Calculated properties

rigid-ion Morse (force field) predicts that SnSi$_2$O$_6$ (C222) (C222 order with 33% unlike pairs) has a volume of 16.5 Å³/atom. HSE06 predicts that La4TiPS2 (P2/m) has a volume of 27.8 Å³/atom. r²SCAN predicts that Y$_2$ScZn$_6$Al$_6$ (Fmmm) (+1.2% uniaxial strain along [001]) has a volume of 17.9 Å³/atom. r²SCAN predicts that Pb$_2$Cd$_3$SeTe$_4$ (I4mm) has a volume of 30.0 Å³/atom. PBEsol predicts that Rb4HfS4 (I-42m) (at 1 GPa) has a volume of 38.6 Å³/atom. PET-OMAD-S (machine-learned potential) gives Li$_4$Ag$_3$ (I4/mmm) a volume of 15.4 Å³/atom. SevenNet-l3i5+D3(BJ) (machine-learned potential) predicts that SiCl$_2$F$_3$I (Cmce) (remark: doubtful: it relaxed to a cell whose proportions differ from the given one's by over 8%) has a volume of 23.0 Å³/atom. PBEsol gives CdHf$_2$Mo (P4/mmm) a volume of 19.2 Å³/atom. MACE-MPA-0 (machine-learned potential) gives Pd$_2$AuCuSn$_4$ (P-3m1) a volume of 21.1 Å³/atom. As measured, Cu2ZnSnS4 (I-4) has a volume of 20.02 Å³/atom (293 K, diffraction). r²SCAN predicts that Cu2ZnSnS4 (C2) has a volume of 19.8 Å³/atom. Experiment gives unstrained TaS2 (Fmm2) a volume of 35.06 Å³/atom (diffraction). r2SCAN+D3(BJ) gives 3R-tantalum(IV) sulfide (R3m) (+0.5% biaxial strain in the (0001) plane) a volume of 19.6 Å³/atom. HSE06 predicts that ScPt5Sb (P4/mmm) has a volume of 17.2 Å³/atom. AM05 gives K$_2$CdSnBr$_6$ (R3) a volume of 35.0 Å³/atom. GFN1-xTB (tight binding) gives ZrTiVN$_4$ (Cmc2$_1$) (remark: doubtful: it relaxed to a cell whose proportions differ from the given one's by over 8%) a volume of 8.7 Å³/atom. r²SCAN predicts that BaLi$_4$GeSi$_2$ (P4/mmm) has a volume of 22.1 Å³/atom. AM05 predicts that AgCu$_2$Cl$_4$ (P-42m) (at 2 GPa) has a volume of 21.7 Å³/atom. PBEsol gives YNi$_2$P$_2$ (P4/nmm) a volume of 13.9 Å³/atom. PET-OMat-S (machine-learned potential) gives Nb$_2$Pd (Fmmm) a volume of 17.2 Å³/atom. r²SCAN gives Mg$_2$Sc$_2$Li (I4/mmm) (+3% biaxial strain in the (100) plane) a volume of 23.0 Å³/atom. PBEsol gives ordered Hf$_{0.2}$Ti$_{0.8}$C (R-3m) (+1.5% uniaxial strain along [11-20]) a volume of 10.5 Å³/atom. PBEsol gives Li2BeSiTe4 (P1) (+1.5% biaxial strain in the (001) plane) a volume of 28.7 Å³/atom. In experiments on unstrained ZnSe (P63mc), the volume is 22.39 Å³/atom (diffraction). PBEsol predicts that 2H-zinc(II) selenide (-2.25% uniaxial strain along [1-100]) has a volume of 22.2 Å³/atom. LDA gives Y3HfO (Pm-3m) a volume of 20.8 Å³/atom. SevenNet-0 (machine-learned potential) predicts that Al$_5$As$_3$Se$_3$ (Pmm2) (at 2 GPa) has a volume of 23.6 Å³/atom.